{"formula": "TiO2", "sg": "P21/c", "case": "on the lattice of HfO2", "experiment": "unstrained TiO2 (phase not stated): band gap 3.1 eV (approximate)", "xc": "r2SCAN meta-GGA", "remark": "doubtful: a control may not isolate what it is meant to, or may not be quite as described", "theoretical band gap [eV]": 3.0}
{"formula": "KTiS2", "sg": "R-3m", "case": "+3% biaxial strain in the (11-20) plane, other dimensions held", "xc": "DFT (PBE)", "density of states within about 0.2 eV of the Fermi level [states/eV per atom]": 0.435, "mean Fermi velocity [10⁵ m/s]": 1.678, "spin polarisation near the Fermi level [%]": 80.25, "largest spin moment on one atom [μB]": 0.812, "energy relative to the unstrained cell [meV/atom]": 13.84, "mean in-plane stress, positive in tension [GPa]": 3.443}
{"formula": "MnI2O7", "sg": "Cmcm", "xc": "PBE+U", "lattice constant a [Å]": 10.07, "lattice constant b [Å]": 8.088, "lattice constant c [Å]": 7.148}
{"formula": "LiScO2", "sg": "R-3m", "xc": "DFT (PBEsol)", "remark": "doubtful", "mean electron effective mass [m_e]": 0.96}
{"formula": "Mo3ReS4Se4", "sg": "Pm", "case": "+1.2% biaxial strain in the (001) plane", "xc": "r2SCAN+D3(BJ)", "longest distance from Mo to its first shell of neighbours [Å]": 2.575, "strain normal to the (001) plane [%]": -0.689}
{"formula": "SrCaSn2O6", "sg": "I-42m", "xc": "DFT (PBE)", "theoretical band gap [eV]": 1.8}
{"formula": "ZrCoSi", "sg": "Pnma", "xc": "DFT (PBE)", "volume [Å³/atom]": 15}
{"formula": "NbWTi2O8", "sg": "Pm", "case": "-1.5% biaxial strain in the (001) plane, other dimensions held", "xc": "r2SCAN meta-GGA", "mean distance to the nearest neighbour [Å]": 1.934, "shortest distance from W to its first shell of neighbours [Å]": 1.916, "longest distance from W to its first shell of neighbours [Å]": 2.032}
{"formula": "zinc-blende CdS", "case": "at 2 GPa", "experiment": "CdS (P63mc) at ambient pressure: size of the birefringence 0.014 (single crystal, at 550 nm)", "xc": "DFT (PBE)", "birefringence (extraordinary less ordinary index)": 0.000}
{"formula": "ScNiSb", "sg": "F-43m", "case": "on the lattice of YNiSb", "xc": "DFT (PBE)", "largest spin moment on one atom [μB]": 0.000}
{"formula": "Mn3Te4", "sg": "R-3m", "case": "on the lattice of Pt3Te4", "xc": "r2SCAN+rVV10", "net magnetic moment [μB/atom]": 1.1}
{"formula": "Li2PbO2", "sg": "C2/c", "xc": "SevenNet-0 (machine-learned potential)", "lowest optical phonon at the zone centre (negative if imaginary) [cm⁻¹]": -204.6}
{"formula": "2H-CuAlO2", "sg": "P63/mmc", "xc": "r2SCANh", "theoretical smallest direct gap [eV]": 3.667}
{"formula": "ZrTa2W3C6", "sg": "Cm", "case": "+1.6% uniaxial strain along [010], other dimensions held", "xc": "DFT (PBE)", "mean distance to the nearest neighbour [Å]": 2.174, "shortest distance from C to its first shell of neighbours [Å]": 2.100, "longest distance from C to its first shell of neighbours [Å]": 2.359}
{"formula": "Ta2MoSi6", "sg": "C222", "xc": "DFT (PBE)", "volume [Å³/atom]": 14}
{"formula": "MnCdTe2", "sg": "R3m", "case": "spins ferromagnetic", "xc": "DFT (PBE)", "net magnetic moment [μB/atom]": 1.2}
{"formula": "Mg3CdZn2Te6", "sg": "P3m1", "xc": "DFT (PBEsol)", "remark": "doubtful", "mean electronic relative permittivity": 7.261, "long-wavelength refractive index (mean over directions)": 2.695}
{"formula": "quartz (SiO2)", "sg": "P3121", "experiment": "a = 4.913, c = 5.405 Å (quartz, 298 K), density 2.65 g/cm³ (α-quartz (low quartz))", "xc": "DFT (PBEsol)", "lattice constant a [Å]": 4.958, "lattice constant c [Å]": 5.453, "density [g/cm³]": 2.578, "mean distance to the nearest neighbour [Å]": 1.621, "shortest distance from Si to its first shell of neighbours [Å]": 1.621, "longest distance from Si to its first shell of neighbours [Å]": 1.625}
{"formula": "BaSrHfNbO6", "sg": "F-43m", "xc": "r2SCAN meta-GGA", "density of states within about 0.2 eV of the Fermi level [states/eV per atom]": 0.230}
{"formula": "Ge3N2P2", "sg": "Pm", "case": "+2% biaxial strain in the (001) plane", "xc": "DFT (PBE)", "longest distance from P to its first shell of neighbours [Å]": 2.713, "strain normal to the (001) plane [%]": -2.058}
{"formula": "MgZn2O3", "sg": "P-3m1", "xc": "DFT (PBEsol)", "lowest optical phonon at the zone centre (negative if imaginary) [cm⁻¹]": 119.7, "mean electronic relative permittivity": 4.470}
{"formula": "CoNi4Si10", "sg": "R-3m", "xc": "DFT (PBEsol)", "formation energy [eV/atom]": -0.5}
{"formula": "YSc3AlN5", "sg": "Cm", "xc": "DFT (PBE)", "formation energy [eV/atom]": -1.7}
{"formula": "wurtzite InP", "experiment": "InP (F-43m): bulk modulus 71 GPa (from measured elastic constants)", "xc": "PET-OMAD-S (machine-learned potential)", "bulk modulus [GPa]": 64}
{"formula": "Pb3SiGe4", "sg": "P3m1", "xc": "DFT (PBE)", "theoretical band gap [eV]": 0.0}
{"formula": "Mo2S2SeTe", "sg": "P3m1", "xc": "HSE03", "theoretical band gap [eV]": 0.7}
{"formula": "MoNbTi2O8", "sg": "C2/m", "case": "at 4 GPa", "xc": "optB88-vdW", "volume [Å³/atom]": 11}
{"formula": "hcp Pt", "experiment": "Pt (Fm-3m): bulk modulus 277 GPa (equation of state from compression to 100 GPa)", "xc": "PET-OMat-S (machine-learned potential)", "bulk modulus [GPa]": 247}
{"formula": "TaW2ReSe8", "sg": "Pmm2", "case": "-1.6% uniaxial strain along [001]", "xc": "PBE+D3(BJ)", "density of states within about 0.4 eV of the Fermi level [states/eV per atom]": 0.377, "spin polarisation near the Fermi level [%]": 4.85, "energy relative to the unstrained cell [meV/atom]": 2.381, "uniaxial stress, positive in tension [GPa]": -2.517}
{"formula": "RuCo3Si4", "sg": "R3", "xc": "DFT (PBEsol)", "lattice constant a [Å]": 6.319, "lattice constant c [Å]": 7.797, "density [g/cm³]": 7.210, "mean distance to the nearest neighbour [Å]": 2.307, "shortest distance from Ru to its first shell of neighbours [Å]": 2.365, "longest distance from Ru to its first shell of neighbours [Å]": 2.787}
{"formula": "SrMnS3", "sg": "P63mc", "xc": "DFT (PBE)", "lattice constant a [Å]": 6.529, "lattice constant c [Å]": 5.671, "density [g/cm³]": 3.788, "mean distance to the nearest neighbour [Å]": 2.523}
{"formula": "TiSiC2", "sg": "Cm", "case": "-1.2% biaxial strain in the (001) plane", "xc": "DFT (PBE)", "theoretical smallest direct gap [eV]": 1.034}